As measured, Al3GaO6 (alloy, R-3c) has a band gap of 7.88 eV (film, XPS energy-loss onset). PBE+D3(BJ) predicts that a neutral O monovacancy (site 1 of 2) in Al3GaO6 [R3] (calculated in a cell of 40 atoms) has a calculated largest E_g near the Fermi energy of 3.030 eV and a calculated energy gap between occupied and unoccupied states of 3.030 eV.
DFT (LDA) predicts that a film, in (010) orientation, of Ta2AsP (t_film ≈ 8 Å, surface ∥ parent {100}_tet, Bi replacing the outermost As) has an E_vac − E_F of 4.6 eV.
DFT (r2SCAN) predicts that a neutral O monovacancy (next to 1 Ge) in Hf2GeSiO8 [C2] (calculated in a cell of 24 atoms) has a calculated largest E_g near the Fermi energy of 3.603 eV and a calculated energy gap between occupied and unoccupied states of 3.603 eV.
DFT (LDA) gives a Sn-on-Al substitution (next to 6 Al and 6 Mo) in Ti3Mo3Al2C4 [P3m1] (12.5% Sn doping) a DOS near E_F (about ±0.4 eV) of 0.437 states/eV per atom.
DFT (r2SCAN) predicts that a neutral native P interstitial in Al3P2As [Imm2] (calculated in a cell of 30 atoms) has a maximum atomic displacement in the host lattice of 1.008 Å.
DFT-PBEsol predicts that GaAlO3(11-20) [R3c] (d_slab = 9.8 Å) has an E_vac − E_CBM of 4.8 eV.
MACE-MPA-0+D3(BJ) (machine-learned potential) predicts that V substituting for Sn (next to 3 S and 3 Se) in Sn2S3Se [P3m1] (1 in 8) has a ΔE_sub of -0.5 eV.
r2SCAN+D3(BJ) predicts that MoW3S12 [P4] has a ρ of 4.498 g/cm3, a mean distance to the closest neighbouring atom of 2.176 Å, a lattice parameter a of 5.792 Å, a c-axis lattice parameter of 11.36 Å, an average bond length from W to its 5 closest atoms of 2.287 Å and an average bond length from Mo to its 5 closest atoms of 2.294 Å.
AM05 predicts that NbReSi [P-62m] has a DOS near E_F (about ±0.4 eV) of 0.567 states/eV per atom.
SevenNet-0 (machine-learned potential) gives TiCrO4(010) [Cmmm] (d_slab = 6.5 Å) a surface formation energy of 0.3 J m⁻².
DFT (LDA) gives the (010) surface of PtNiGe2 [Pmc21] (17.8 Å film) a mean distance to the closest neighbouring atom of 2.368 Å, a geometric slab thickness excluding atomic radii of 16.30 Å and a smallest interatomic separation of 2.337 Å.
When WS2 (R3m) is measured, the electron affinity is 3.62 eV (film, 1 layer, inverse photoemission with UPS). hybrid DFT (HSE06) predicts that a sheet of WS2 [P63/mmc] (1 layer) has an E_vac − E_CBM of 3.6 eV.
DFT-PBEsol gives Ti2N2O(010) [Cmc21] (d_slab = 6.0 Å) an E_vac − E_CBM of 2.7 eV.
DFT (r2SCAN) gives a S-on-C substitution in NaCl-type HfC (1 in every 27 substituted) a DOS near E_F (about ±0.4 eV) of 0.134 states/eV per atom.
revTPSS predicts that a nanosheet of In3Ga3Se4Te2 [Cm] (1-layer) has a valence band maximum below the vacuum level of 5.6 eV.
optB86b-vdW gives the (11-20) surface of Pb5S4Te [R-3m] (6.5 Å film) (remark: doubtful: it includes the strain energy of another functional's geometry) a surface formation energy of 0.7 J m⁻².
PBE+D3(BJ) predicts that a nanosheet of 1T-HfS2 [P-3m1] (N = 4 layers) has a cleaving energy of 0.4 J m⁻².
MACE-MPA-0 (machine-learned potential) gives the (11-20) surface of wurtzite InN [P63mc] (5.4 Å film) a surface formation energy of 1.4 J m⁻².
MACE-MPA-0 (machine-learned potential) predicts that PdNi4(10-11) [R-3m] (d_slab = 8.8 Å) has a surface formation energy of 2.2 J m⁻².
DFT-PBE gives Ga2CO [P3m1] a DOS near E_F (about ±0.2 eV) of 0.130 states/eV per atom, a Voigt–Reuss–Hill shear modulus of 57.94 GPa, a Young's modulus E in the Hill approximation of 151.2 GPa, an elastic stiffness coefficient c11 of 222.9 GPa, an elastic stiffness coefficient c12 of 127.9 GPa and an elastic stiffness coefficient c13 of 68.34 GPa.
HSE06@PBE predicts that SnGeSi4O12 [C2] has a calculated VBM–CBM gap of 5.6 eV.
DFT-PBEsol gives MgCuAl2(010) [Cmcm] (d_slab = 9.2 Å) a surface formation energy of 1.2 J m⁻².
DFT-PBEsol gives a neutral Ta-on-Ga antisite defect in Cd2GaTaP4 [Pmm2] (calculated in a cell of 32 atoms) (remark: doubtful) a total spin magnetic moment of the cell of 0.360 Bohr magnetons and a highest spin moment of any atom of 0.041 Bohr magnetons.
DFT-PBEsol predicts that a Cd-on-Al substitution in CsCl-type RuAl (1 in every 16 substituted) (remark: doubtful: two programs disagree under PBEsol) has a ΔE_sub of 3.0 eV.
PET-OMAD-S+D3(BJ) (machine-learned potential) predicts that Ga2BSbAs2(11-20) [P3m1] (d_slab = 5.8 Å) has a surface formation energy of 1.0 J m⁻².
DFT-PBE gives the (001) surface of TiB [Pnma] (4.5 Å film) a DOS near E_F (about ±0.2 eV) of 0.994 states/eV per atom.
DFT (LDA) predicts that MgW(100) [Cmmm] (d_slab = 6.7 Å) has a calculated VBM–CBM gap of 0.0 eV.
DFT-PBEsol gives Al3InAsSb3(11-20) [R3m] (d_slab = 13.0 Å) a surface formation energy of 0.9 J m⁻².
r2SCAN+SOC predicts that Sn2Pb2Si4C5Ge3 [Pm] has a DOS near E_F (about ±0.4 eV) of 0.175 states/eV per atom.
RPBE gives a neutral Si monovacancy (next to 4 Ni, 2 Pt and 2 Si) in PtNiSi2 [Pmc21] (32-atom cell, μ_i = μ_i(pure element)) (remark: doubtful: it includes the strain energy of another functional's geometry) a formation energy of 0.9 eV.
DFT (LDA) predicts that a nanosheet of PbC2O4 [P-1] (N = 2 layers) has a reciprocal of the direction-averaged inverse hole effective mass of 1.953 m_0.
SCAN gives Ti2BSn [P63/mmc] a DOS near E_F (about ±0.4 eV) of 0.350 states/eV per atom.